* NaPt3Al (P6/mmm): DFT-r2SCAN length of lattice vector a 5.463 Å, c lattice constant 6.620 Å, density 12.33 g/cm^3, average nearest-neighbour interatomic distance 2.603 Å
* Al2InN3 (P-3m1): PET-OMat-S (machine-learned potential) formation energy -0.6 eV atom⁻¹
* CrZnTe2 (R-3m): DFT-PBEsol (remark: not the ground state) formation energy 0.0 eV atom⁻¹
* MoAl3 (I4/mmm): EAM (force field) (remark: doubtful: it relaxed to a cell whose proportions differ from the given one's by over 8%) C44 25.68 GPa, Poisson's ratio ν_H in the Hill approximation 0.336, polycrystalline longitudinal sound velocity 4.330 km/s, v_t (polycrystal) 2.154 km/s, Debye temperature derived from elastic moduli 279.8 K
* MgCd2STe2 (Imm2): DFT-PBE length of lattice vector a 4.489 Å, lattice parameter b 4.513 Å, c lattice constant 18.72 Å, density 4.697 g/cm^3, average nearest-neighbour interatomic distance 2.692 Å, minimum distance from Mg to its nearest neighbors 2.527 Å
* Pd3As (I-4), +2% biaxial strain in the (001) plane: PET-MAD-S 1.6 (machine-learned potential) mean atomic volume 15 A^3/atom
* Bi3SbTe6 (R3m): HSEsol calculated lowest direct bandgap 0.384 eV
* ordered Hf0.5Zr0.5S2 (P-3m1): HSE06@PBE calculated E_gap 1.7 eV
* Sc2Ge2Te5 (P-3m1), P-3m1 order with 43% unlike pairs: DFT (LDA) mean atomic volume 27 A^3/atom
* ZrMoN2 (R-3m): SevenNet-l3i5 (machine-learned potential) G_VRH 64.12 GPa, Hill-averaged Young's modulus 178.3 GPa, C11 393.4 GPa, C12 270.6 GPa, C13 224.7 GPa, C33 284.3 GPa
* NaLaVO4 (I4mm): DFT (LDA) D(E) averaged from about 0.2 eV below to about 0.2 eV above E_F 0.501 states/eV per atom, spin polarization near E_F 83.65 %, maximum site-projected spin moment 0.652 μ_B
* gallium selenide, two-dimensional crystal: DFT-r2SCAN electron affinity 3.6 eV
* wurtzite lithium fluoride (P63mc): LDA (VWN) calculated lowest direct bandgap 7.442 eV; vs measured: LiF (Fm-3m): band gap 13.6 eV (direct, at zone centre)
* LiGaNCl (R3m): PBE+D3(BJ) softest optical mode frequency at q = 0 (negative if unstable) 34.69 1/cm
* CsTlBrF2 (Imm2), +2% uniaxial strain along [001]: MACE-MPA-0+D3(BJ) (machine-learned potential) strain energy per atom 0.468 meV atom⁻¹, uniaxial stress σ (positive in tension) 0.270 GPa
* Lu2CoIn3 (P63/mmc), +2.4% uniaxial strain along [0001], other dimensions held: DFT-PBEsol calculated E_gap 0.0 eV
* Ni6PSn2 (P-62m): MACE-MPA-0 (machine-learned potential) softest optical mode frequency at q = 0 (negative if unstable) 89.31 1/cm
* ordered InTe0.25Se0.25S0.5 (P3m1): PBE+D3(BJ) (remark: without LO-TO splitting) highest-frequency Γ mode without LO–TO splitting 258 1/cm
* cubic perovskite CsHgF3 (Pm-3m): DFT-PBEsol length of lattice vector a 4.579 Å, density 6.754 g/cm^3, average nearest-neighbour interatomic distance 2.479 Å, minimum distance from Cs to its nearest neighbors 3.238 Å, distance from Cs to its farthest first-shell neighbor 3.238 Å; vs measured: a = 4.57 Å
* GeBiSbTe4, two-dimensional crystal: DFT-PBEsol (remark: doubtful) electron affinity 4.8 eV
* Y2HfGeO7 (Cm): SevenNet-0 (machine-learned potential) softest optical mode frequency at q = 0 (negative if unstable) 93.80 1/cm
* LiSrLaTi3O9 (P3m1): DFT-PBE m_e* 0.98 m0
* TlI, sheet, +3% biaxial strain in its plane: DFT (LDA) softest optical mode frequency at q = 0 (negative if unstable) 19.35 1/cm
* ordered In0.5GaAl0.5O3 (R3), +0.75% biaxial strain in the (0001) plane: HSE06@PBE (remark: doubtful: the k-points may have missed a band edge, or a crossing of bands) calculated E_gap 3.9 eV